[DFT-r2SCAN] Zr16Co2As17 (P-3m1): modulus of rigidity (G) = 69 GPa, E = 176 GPa
[r2SCAN+rVV10] α-Ga2O3 (#167): modulus of rigidity (G) = 106 GPa, E = 277 GPa [expt.: Ga2O3 (R-3c): Young's modulus = 283.4 GPa (film, (0001) face, nanoindentation); Ga2O3 (β, C2/m): shear modulus = 88 GPa (Voigt average from measured single-crystal stiffnesses)]
[r2SCAN+rVV10] In2Ga3O6(AsO4) (#147): ΔE_f = -1.8 eV/atom
[DFT-r2SCAN] V13S24 (#148): ρ_calc = 3.56 g/cm^3, energy relative to competing phases = 29 meV/atom, E_coh = 4.63 eV/atom
[DFT-r2SCAN] Mo8Si15As (P4mm): magnetic moment per atom = 0.0 μ_B/atom
[r2SCAN+rVV10] RaTe (P63/mmc): ΔE_f = -1.9 eV/atom
[DFT-HSE06] GaSiAs (Cmc21): calculated direct gap E_g^dir = 1.43 eV, calculated band gap including spin-orbit coupling = 1.27 eV
[the study of a defect (r2SCAN+rVV10, against HSE06's band edges)] Mg2Cd5Zn2S9 (#5), Al substituting for Zn (Al_Zn): ΔE_f of the defect at midgap under optimal growth conditions for its formation = -0.62 eV
[r2SCAN+U, scaled to measurement] Mg2CdF6 (#60), ion: Mn2+: Mn²⁺ emission energy (r2SCAN+U) = 2.18 eV
[learned potential, on a structure that it relaxed and DFT didn't] IrB (Cmcm), (100) surface, slab: large: hydrogen adsorption energy predicted by a machine-learning interatomic potential on a structure optimised by the potential rather than by DFT = -0.53 eV
[DFT-r2SCAN] Sr2HgTeO6 (#14): magnetic moment per atom = 0.0 μ_B/atom
[the study of a defect (r2SCAN+rVV10, against HSE06's band edges)] Ag2SiSe3 (Cmc21), interstitial H: ΔE_f of the defect at midgap under optimal growth conditions for its formation = 1.40 eV, defect formation energy of interstitial hydrogen in the +1 charge state for E_F at the top of the valence band = 0.70 eV
[DFT-r2SCAN] SrO3 (#41), (100)-oriented surface: VBM depth below vacuum = 4.3 eV
[DFT-r2SCAN] Cs6Ta3Ni3Cu2Zn2As10 (#115): ρ_calc = 5.91 g/cm^3, energy relative to competing phases = 47 meV/atom, E_coh = 3.60 eV/atom, DOS at the Fermi level = 0.27 per eV per atom
[DFT-HSE06] Sr9Bi2Te6 (#164): calculated bandgap = 1.6 eV
[r2SCAN+rVV10] AgInTe2 (#115): ΔE_f = -0.3 eV/atom [expt.: AgInTe2 (I-42d): formation enthalpy = -0.3187 eV/atom]